DFT results

At the SevenNet-l3i5 (machine-learned potential) level, ZrCr3N4 (R-3m) shows an elastic constant C44 of 96.42 GPa, a Poisson's ratio (Hill average) of 0.372, a longitudinal speed of sound in a polycrystal of 7.452 km/s, a transverse speed of sound in a polycrystal of 3.359 km/s and an elastic Debye temperature of 529.6 K. At the PBE level, BrCu₂Sb (R-3m) shows an energy of formation of 0.00 eV/atom. According to PBEsol, Ni2GeSi (Pmn21) (-2% biaxial strain in the (001) plane) has a volume of 12.2 Å³/atom. At the PBEsol level, Nb₂O₈TaV (Cmm2) shows a volume of 11.3 Å³/atom. At the PBE level, GeO₂ (P6₃22) shows a computed band gap of 3.10 eV. Measurements on GeO2 (rutile, P42/mnm) find a band gap of 4.68 eV (10 K, optical absorption). At the MACE-MPA-0 (machine-learned potential) level, a sheet of TiSSe (+1.2% uniaxial strain in its plane, at right angles to a shortest lattice vector) shows an energy relative to the unstrained cell of 1.158 meV/atom and a uniaxial stress, positive in tension of 0.870 N/m. According to r2SCAN+rVV10, Cu₃LiNi₃Sn (Amm2) (remark: doubtful: it includes the strain energy of another functional's geometry) has an energy of formation of -0.02 eV/atom. At the PBEsol level, ordered NbAs₀.₅P₀.₅ (Imm2) (+2% biaxial strain in the (100) plane) shows a longest distance from As to its first shell of neighbours of 2.638 Å and a strain normal to the (100) plane of -1.652 %. According to PBE, CaCo₄O₈ (R-3m) (+1% uniaxial strain along [0001]) has a net moment of 0.15 μB/atom. At the GW (G₀W₀@PBE) level, BrClInTl (P4mm) (remark: doubtful: the step to a band edge, which was taken from another method's bands, may not hold here) shows a computed smallest direct gap of 2.840 eV. According to PBEsol, N₂NbTi (P4/mmm) (-1.6% uniaxial strain along [001]) has a volume of 9.8 Å³/atom. According to PET-OMAD-S+D3(BJ) (machine-learned potential), YAl4N5 (I4/m) has a lowest optical phonon at the zone centre (negative if imaginary) of -144.0 cm⁻¹. According to r2SCAN, Hf₂MoO₈Ti (P-42m) (remark: doubtful: it includes the strain energy of another functional's geometry) has an energy of formation of -3.24 eV/atom. At the LDA level, CGaGeV (P3m1) shows a computed band gap of 0.00 eV. According to PBEsol, Sc3AlIn2N6 (P31m) has a volume of 13.7 Å³/atom. According to PET-MAD-S 1.6 (machine-learned potential), 4H-ZnS (P63mc) (+0.8% biaxial strain in the (0001) plane) has an energy relative to the unstrained cell of 1.182 meV/atom and a mean in-plane stress, positive in tension of 1.198 GPa. According to PET-OMAD-S (machine-learned potential), GaIn₂N₃ (P-3m1) (+0.75% biaxial strain in the (10-10) plane) has an energy relative to the unstrained cell of 1.232 meV/atom and a mean in-plane stress, positive in tension of 2.302 GPa. At the PBEsol level, LaO₂Se₂Ta (R-3m) shows an energy of formation of -1.69 eV/atom. At the WC level, Ga₂InN₄Y (P2/m) (remark: doubtful: the gap is so narrow that the bands may be crossed or inverted) shows a computed smallest direct gap of 0.253 eV. According to HSE06@PBE, NaTaO3 (R-3) has a computed band gap of 6.60 eV. In the lab, NaTaO3 (perovskite, Pnma) shows a band gap of 4.0 eV (powder, diffuse reflectance). At the r2SCAN level, PbS₃SeSn₃ (Pm-3m) shows a density of 5.952 g/cm³ and a mean distance to the nearest neighbour of 2.953 Å. According to SCAN, ordered Hg₀.₅Zn₀.₅S (Cm) (-3% uniaxial strain along [010]) has a hole mass (harmonic mean over directions) of 0.281 m_e. According to r2SCAN, a two-dimensional crystal of PtS₂Se₂Zr has a lattice constant a of 3.676 Å, a lattice constant b of 6.105 Å, a mean distance to the nearest neighbour of 2.470 Å, a height between the outermost atoms of 3.186 Å, a shortest distance from Zr to its first shell of neighbours of 2.459 Å and a longest distance from Zr to its first shell of neighbours of 2.828 Å. At the rev-vdW-DF2 level, Cl₂P₂TaY (P-6m2) (on the lattice of ScTaP2Cl2) shows a computed band gap of 0.00 eV. At the r2SCAN level, NbSi₂Zr (Pmc2₁) shows an energy of formation of -0.78 eV/atom. At the PBE level, InMg₅ (P-62m) (+1.5% uniaxial strain along [0001], other dimensions held) shows an energy relative to the unstrained cell of 0.997 meV/atom and a uniaxial stress, positive in tension of 0.784 GPa. At the PBE level, CsLaO₂ (P6₃/mmc) shows a mean electron mass of 0.53 m_e. At the SevenNet-l3i5 (machine-learned potential) level, ordered Ta₀.₂₅Nb₀.₇₅O₂ (P2/m) (remark: doubtful: it includes the strain energy of another functional's geometry) shows an energy of formation of -2.16 eV/atom. At the PBE level, HfNbO₄ (P-4m2) (-1% biaxial strain in the (001) plane) shows a volume of 10.8 Å³/atom. According to PBEsol, Pb2SeTe (P4mm) (-1% uniaxial strain along [001]) has a computed smallest direct gap of 0.274 eV. In the lab, unstrained PbSe0.5Te0.5 (alloy, Fm-3m) shows a band gap of 0.3 eV (300 K, optical gap). At the PBE level, GaLiS₂ (R3m) shows an energy of formation of -0.85 eV/atom. At the PBE level, NbP (I41md) (-3% biaxial strain in the (100) plane) (remark: without LO-TO splitting) shows a top optical phonon of 400 cm-1. Experiment gives unstrained NbP (I41md) a highest zone-centre phonon of 391 cm⁻¹ (single crystal, Raman at room temperature).